Computed values

In the lab, LiSrAlF6 (P-31c) shows a = 5.084, c = 10.21 Å (LiCaAlF6 type). At the vdW-DF3-opt2 level, LiSrAlF6 in P-31c shows an a-axis length of 5.088 Å and a unit-cell parameter c of 10.255 Å. When B2O10Pb4S (P21/c) is measured, the band gap is 4.03 eV (monoclinic). At the HSE06, corrected for spin-orbit coupling level, B<sub>2</sub>O<sub>10</sub>Pb<sub>4</sub>S in P2<sub>1</sub>/c, no. 14 shows a theoretical smallest valence-to-conduction band separation at the same k-point of 4.09 eV. As measured, GaS8V4 (F-43m) has a saturation moment per atom of 0.062 μB. According to BEEF-vdW, GaS<sub>8</sub>V<sub>4</sub> in F-43m, no. 216 has a net magnetization of 0.38 Bohr magnetons per atom. In experiments on CuMnO2 (C2/m), the volume is 11.38 Å³/atom (diffraction). At the HSE06+D3 level, CuMnO2 in C2/m shows a volume per atom of 11.3 Å³ per atom. When HfNiSn (F-43m) is measured, the volume is 18.76 Å³/atom (diffraction). At the vdW-DF3-opt2 level, HfNiSn half-Heusler shows a volume per atom of 18.6 Å³ per atom. Measurements on SeZn (F-43m) find a C44 of 40.7 GPa (cubic, single crystal, 298 K). At the DFT-PBE level, zinc-blende SeZn in F-43m, no. 216 shows an elastic stiffness coefficient c<sub>33</sub> of 79.7 GPa, an elastic stiffness coefficient c<sub>44</sub> of 37.1 GPa and an elastic stiffness coefficient c<sub>66</sub> of 37.1 GPa. Measurements on LaO3Sc (Pnma) find a band gap of 6.0 eV (onset of optical conductivity). According to HSEsol, orthorhombic LaO<sub>3</sub>Sc in Pnma, no. 62 has a theoretical smallest valence-to-conduction band separation at the same k-point of 5.85 eV. As measured, PbF2 (Fm-3m) has a highest zone-centre phonon of 257 cm⁻¹ (300 K, Raman scattering). According to PBE+D3, PbF2 in Fm-3m (remark: without LO-TO splitting) has a maximum zone-center phonon frequency (no LO-TO splitting) of 245 1/cm. Measurements on CoO3Ti (R-3) find an electronic permittivity of 5.18 (ilmenite, single crystal, in the basal plane, 300 K, far-infrared reflectivity fit). According to RPBE, ilmenite CoO<sub>3</sub>Ti has a high-frequency relative permittivity of 11.2. At the vdW-DF-cx level, EuGeKS<sub>4</sub> in P2<sub>1</sub>, no. 4 (remark: the same as without the splitting, since it is a metal in vdW-DF-cx) shows a highest zone-centre mode frequency (LO/TO splitting included) of 399 1/cm. According to AM05, Heusler GeMnRh<sub>2</sub> in Fm-3m, no. 225 has a Rh spin moment of 0.00 μ_B and a Mn spin moment of 3.41 μ_B. Experiment gives AgTe2Tl (I-4m2) a = 3.92, c = 15.22 Å (298 K). At the vdW-DF2 level, AgTe<sub>2</sub>Tl in I-4m2, no. 119 shows an a-axis length of 3.816 Å and a unit-cell parameter c of 19.205 Å. Experiment gives Cl2Pb (Pnma) a volume of 25.91 Å³/atom (diffraction). According to r2SCAN+rVV10, orthorhombic Cl<sub>2</sub>Pb has a volume per atom of 25.8 Å³ per atom. Measurements on LaPO4 (P21/c) find a shear modulus of 51 GPa (polycrystal), a Young's modulus of 133 GPa (polycrystal) and a Poisson's ratio of 0.28 (monazite). At the RPBE level, LaPO4 in P21/c shows a rigidity modulus μ of the isotropic aggregate of 39.3 GPa, a Young's modulus (isotropic average) of 102 GPa, a ν<sub>iso</sub> of 0.302, an elastic stiffness coefficient c<sub>11</sub> of 202 GPa, an elastic stiffness coefficient c<sub>12</sub> of 67.5 GPa and an elastic stiffness coefficient c<sub>13</sub> of 66.4 GPa. At the optB86b-vdW level, Mn3Sn in P63/mmc shows a formation energy from the elements of 0.09 eV per atom. Experimentally, BaF3Li (Pm-3m) has a = 3.996 Å (inverse cubic perovskite, X-ray powder diffraction). At the PBE0 level, inverse perovskite BaF<sub>3</sub>Li shows an a-axis length of 3.992 Å. According to LAK, Mn<sub>3</sub>S<sub>12</sub>Sb<sub>4</sub>Sm<sub>2</sub> in C2/m, no. 12 (remark: in its own antiferromagnetic order; 4f moments left out) has a net magnetization of 0.00 Bohr magnetons per atom. As measured, I3PbTl (Cmcm) has a = 4.625, b = 14.885, c = 11.857 Å (diffraction, on the paper's own axes). According to DFT (LDA), I<sub>3</sub>PbTl in Cmcm, no. 63 has an a-axis length of 4.502 Å, a b-axis lattice constant of 14.563 Å and a unit-cell parameter c of 11.485 Å. According to r2SCAN0, 1T-CrTe<sub>2</sub> has a volume per atom of 26.9 Å³ per atom. At the DFT-r2SCAN level, orthorhombic BaH<sub>2</sub> shows a theoretical smallest valence-to-conduction band separation at the same k-point of 3.84 eV. According to r2SCAN+rVV10, CsCuS<sub>3</sub>Zr in Cmcm, no. 63 has a volume per atom of 23.6 Å³ per atom. Measurements on PRe2 (Pnma) find a bulk modulus of 304 GPa (powder). At the PET-OMat, Reuss's bound at 300 K, on a structure that the potential relaxed and DFT didn't level, PRe<sub>2</sub> in Pnma, no. 62 shows a bulk modulus B of 274 GPa. In experiments on TiB2 (P6/mmm), the bulk modulus is 244 GPa. According to r2SCAN+D4, AlB2-type TiB2 in P6/mmm has a bulk modulus B of 266 GPa. According to rVV10, spinel Co<sub>3</sub>O<sub>4</sub> has a theoretical smallest valence-to-conduction band separation at the same k-point of 0.40 eV. In experiments on NbIr (P4/mmm), a = 2.85, c = 3.861 Å (diffraction). According to HSEsol, NbIr in P4/mmm has an a-axis length of 2.828 Å and a unit-cell parameter c of 3.837 Å. As measured, MnO4S (Cmcm) has a = 5.267, b = 8.046, c = 6.848 Å (diffraction, on the paper's own axes). According to r2SCAN+D4, α-MnO<sub>4</sub>S has an a-axis length of 5.284 Å, a b-axis lattice constant of 8.012 Å and a unit-cell parameter c of 6.731 Å. Experimentally, Hg3K2S8Sn2 (Aea2) has a volume of 27.20 Å³/atom (293 K, diffraction). According to LAK, α-Hg<sub>3</sub>K<sub>2</sub>S<sub>8</sub>Sn<sub>2</sub> has a volume per atom of 29.1 Å³ per atom. In the lab, AuI3Rb (C2/m) shows a = 13.447, b = 7.873, c = 8.767 Å (single crystal, 200 K, single-crystal X-ray diffraction, on the paper's own axes). According to PBE+D3, AuI<sub>3</sub>Rb in C2/m, no. 12 has an a-axis length of 13.405 Å, a b-axis lattice constant of 7.925 Å, a unit-cell parameter c of 8.522 Å and a unit cell parameter beta of 119.09 °. In the lab, Fe2O3 (R-3c) shows a bulk modulus of 206.6 GPa (adiabatic). According to r2SCAN+D4, alpha-Fe2O3 in R-3c has a bulk modulus B of 219 GPa. Experiment gives SrSiO3 (C2/c) a formation enthalpy of -1633.9 kJ/mol (298 K). According to BEEF-vdW, with its ensemble's spread, α-SrSiO3 in C2/c has a formation energy from the elements of -3.07 eV per atom. At the revPBE+D3 level, Tl2BiP2S7 in C2/c (remark: D3 may have made this false; it relaxed far from the starting structure) shows a theoretical VBM–CBM gap of 1.85 eV. In the lab, PRbSe6 (Pca21) shows a volume of 28.92 Å³/atom (293 K, diffraction). According to optB86b-vdW, PRbSe<sub>6</sub> in Pca2<sub>1</sub>, no. 29 has a volume per atom of 28.3 Å³ per atom.